Calculated properties

Task: estimate the HSE06 result for Zr₃CuAu₂Ga₃Sn₃ (P1̄) (-1% (010) biaxial strain).
Answer: mean atomic volume 19 Å³ per atom

Q: What does PET-OMat-S (machine-learned potential) give for alpha-cristobalite SiO₂ (P4₁2₁2)?
A: The mean atomic volume is 15 Å³ per atom.
Experimentally, it has a volume of 14.35 Å³/atom (diffraction).

Task: estimate the PBEsol+D3(BJ) result for ZnSnF₆ (P312).
Answer: mean atomic volume 12 Å³ per atom
In the lab, ZnSnF6 (R-3) shows a volume of 13.55 Å³/atom (diffraction).

Q: What does r²SCAN+D3(BJ) give for HfZrS3Te (P3m1) (+0.75% biaxial strain in the (0001) plane)?
A: The mean atomic volume is 25 Å³ per atom.

Task: estimate the HSE06 result for BaLaCuSe₄ (I4mm).
Answer: mean atomic volume 25 Å³ per atom

Task: estimate the r²SCAN result for Y₃AuAl₃Si₂ (P6̄2m).
Answer: mean atomic volume 20 Å³ per atom

Task: estimate the GGA-PBEsol result for YCd2BiO6 (R3).
Answer: mean atomic volume 14 Å³ per atom

Task: estimate the LDA result for CsLiCdTeSe (C222₁).
Answer: mean atomic volume 28 Å³ per atom

Task: estimate the LDA result for Hg2Cd3S4Se (R3m) (+2% biaxial strain in the (0001) plane).
Answer: mean atomic volume 26 Å³ per atom

Task: estimate the r²SCAN result for Pb₃SiCl₂ (C2/m).
Answer: mean atomic volume 30 Å³ per atom

Q: What does SevenNet-l3i5 (machine-learned potential) give for BaSrI2Cl2 (R3m)?
A: The mean atomic volume is 40 Å³ per atom.

Q: What does PET-MAD-S 1.6 (machine-learned potential) give for B₄SbAs₃ (P4̄3m)?
A: The mean atomic volume is 15 Å³ per atom.